Simulation summary

compound; symmetry; theory; remark; result; measured
jeppeite (K2Ti6O13); -; vdW-DF2; -; atomic volume 13 Å^3/atom; volume 12.73 Å³/atom (diffraction)
InI; Cmcm, orthorhombic; revPBE; it relaxed far from the starting structure; static εr 26; static permittivity 25.7
LiAlSi2O6; C2/c; optB86b-vdW; -; "cell length a 9.552 angstrom; unit-cell edge length b 8.412 angstrom; c-axis length 5.248 angstrom; angle between the a and c axes 110.37 deg"; a = 9.465, b = 8.393, c = 5.219 Å (single crystal, single-crystal XRD at ambient pressure, on the paper's own axes)
LiClO4; Pnma, orthorhombic; MACE-MPA-0 (a learned potential that was trained on PBE), at its own relaxed structure and not DFT's; -; atomic volume 13 Å^3/atom; volume 11.91 Å³/atom (173 K, diffraction)